DFT results

orthorhombic Lu2PRu (Amm2), keeping the La2RuP lattice / LDA / electronic DOS in a window of about ±0.2 eV centered on the Fermi energy 0.572 states/eV per atom / average Fermi velocity 3.396 10⁵ m/s
orthorhombic AsPSiZn (I2_12_12_1) / WC / alloy formation enthalpy from the I-42d parent compounds ZnSiP2 and ZnSiAs2 7.803 meV per atom
BaSr3Sn2Te6 (Cm) / PBEsol (remark: doubtful) / average high-frequency dielectric constant 9.530 / static refractive index n(0) averaged over directions 3.087
tetragonal In2Mg6O (P4/mmm) / r2SCAN+rVV10 / mean atomic volume 19 Å3/atom
trigonal PtS3Se3Sn2 (P3m1) / TASK / calculated band-gap energy 0.7 eV
tetragonal AlMoRh (I4mm) / HSE06 / bulk elastic modulus 237 GPa
LaAlWO6 (P312) / r²SCAN (remark: without LO-TO splitting) / highest Γ-point phonon frequency 823 cm⁻¹
orthorhombic ScSrZn4 (Pmmm) / r²SCAN / Debye temperature from elastic wave velocities 287.6 K
tetragonal Ag8Re (I4/mmm) / HSE06 / mean atomic volume 18 Å3/atom
Cd3ZnO4 (Cmmm) / TPSS (remark: doubtful: it includes the strain energy of another functional's geometry) / ΔE_f -1.1 eV per atom
cubic Ca6HfO8 (Fm-3m) / HSE06 / calculated band-gap energy 5.9 eV
GaAl2As3 (P31m) / PBEsol (remark: doubtful) / static dielectric constant 13
tetragonal NiTi (P4/nmm) / AM05 / ΔE_f -0.3 eV per atom; vs measured: NiTi (phase not stated): formation enthalpy = -15.9 kcal/mol (298 K)
tetragonal AgAsO4Zn (I-4), under biaxial strain of +1.5% in the (001) plane, other dimensions fixed / PBEsol / E(ε) − E(0) 2.795 meV per atom / mean in-plane stress (negative in compression) 2.002 GPa
cubic Mg2Si (Fm-3m), 1.5 GPa / revTPSS / mean atomic volume 21 Å3/atom; vs measured: Mg2Si (Fm-3m) at ambient pressure: volume = 21.22 Å³/atom (diffraction)
KAu2SbSe4 (I-42m), on the lattice of KAg2SbSe4 / HSE06 / calculated band-gap energy 0.0 eV
trigonal C3HfNbTa (P-3m1) / PBEsol+DMFT / max. long-lived d moment (PM state) 0.045 Bohr magnetons / largest instantaneous d-shell magnetic moment 1.653 Bohr magnetons / QP mass enhancement 1.027
Co3Cu (P4/mmm) / MS2 / mean atomic volume 11 Å3/atom
Sc2TeSe (P-6m2), +1.5% uniaxial strain along [0001] / r²SCAN / resistivity ρ at 300 K 52 μΩ·cm
orthorhombic Ge3Pd3Ti2W (Amm2) / PBEsol / lowest zone-center optical phonon frequency (negative if imaginary) 97.18 cm⁻¹
cubic Co2InMn (Fm-3m) / HSE06 (remark: doubtful) / lowest zone-center optical phonon frequency (negative if imaginary) 164.2 cm⁻¹
half-Heusler RhSbZr / GLLB-SC / calculated band-gap energy 1.5 eV
cubic Pt (Fm-3m), +2% [001] uniaxial strain / r²SCAN / in-plane ρλ product 3.623 10⁻¹⁶ Ω m² / ρλ figure of merit for c-axis transport 3.680 10⁻¹⁶ Ω m² / E(ε) − E(0) 2.588 meV per atom / uniaxial normal stress (compression negative) 2.912 GPa
tetragonal Pt4Ti (I4/m) / r²SCAN / ΔE_f -0.7 eV per atom
tetragonal ordered GaP0.25As0.75 (P-4m2) / LDA / ΔE_f -0.3 eV per atom
Ca2CuAuGa (Cm) / r²SCAN / mean atomic volume 22 Å3/atom
trigonal Cl4Ir4OS3 (P3m1) / LDA (remark: doubtful: it includes the strain energy of another functional's geometry) / ΔE_f -0.5 eV per atom
tetragonal Cu2Hf3Pt (P4/mmm) / SevenNet-l3i5 (machine-learned potential) (remark: without LO-TO splitting) / highest Γ-point phonon frequency 146 cm⁻¹
tetragonal AlMg3Zr4 (P4/mmm) / r²SCAN / calculated band-gap energy 0.0 eV
cubic KNa3S4Ti (P-43m) / LDA / calculated minimum direct band gap 2.744 eV
monoclinic GeZn (C2/m) / PBEsol / λ 0.432 / electronic mean free path ℓ at 300 K 11.26 nm
hexagonal NbNi5 (P-62m) / PBEsol (remark: without LO-TO splitting) / highest Γ-point phonon frequency 298 cm⁻¹